With optB88-vdW, we obtain for AgSc2AsSe2 [I-4m2] (+3% uniaxial strain along [100]) an atomic volume of 28.2 Å^3/atom.
With GGA-PBEsol, we obtain for Y3ZnAl3Si2 [P-62m] a formation enthalpy of -0.65 eV atom⁻¹.
With LDA, we obtain for BiScSb2S6 [#160] a formation enthalpy of -0.91 eV atom⁻¹.
Calculations on La3BiO3 [C2/m] with r2SCAN+D3(BJ)-ATM yield an atomic volume of 22.3 Å^3/atom.
Calculations on In2Ga3AsBi4 [#160] (on the lattice of In2Ga3AsSb4) with GGA-PBEsol yield a theoretical energy gap of 0.00 eV.
Calculations on Hf3SSe2Te3 [#156] with rev-vdW-DF2 yield an electronic density of states near the Fermi level (within about 0.2 eV) of 0.196 states/eV per atom.
Calculations on TiMoGeC3 [#156] with GGA-PBEsol yield a bulk modulus B_0 of 188 GPa.
Calculations on Li3TaO4 [#12] (-2% biaxial strain in the (001) plane) with r²SCAN yield an atomic volume of 9.0 Å^3/atom. As measured, unstrained Li3TaO4 (C2/c) has a volume of 9.43 Å³/atom (293 K, diffraction).